First-principles data

[vdW-DF3-opt1] PbAsO2I (space group Cmcm): cell volume per atom = 21 A^3/atom
[GGA-PBEsol] RbAuSe (space group Cmcm): cell volume per atom = 32 A^3/atom [experiment: volume = 31.76 Å³/atom (diffraction)]
[GGA-PBEsol] K2CsOBr (space group P4/mmm): cell volume per atom = 31 A^3/atom
[GGA-PBEsol] Pb2SeTe (space group R-3m), -3% biaxial strain in the (0001) plane: cell volume per atom = 30 A^3/atom
[r²SCAN] orthorhombic Rb2P5N (space group No. 69): cell volume per atom = 32 A^3/atom
[PET-OMat-S (machine-learned potential)] In4NPAs2 (space group Amm2): cell volume per atom = 25 A^3/atom
[WC] tetragonal CaLa2InS (space group No. 123): cell volume per atom = 31 A^3/atom
[rVV10] monoclinic Sr2H4SeS3 (space group No. 8), under uniaxial strain of -2% in the [001] direction: cell volume per atom = 22 A^3/atom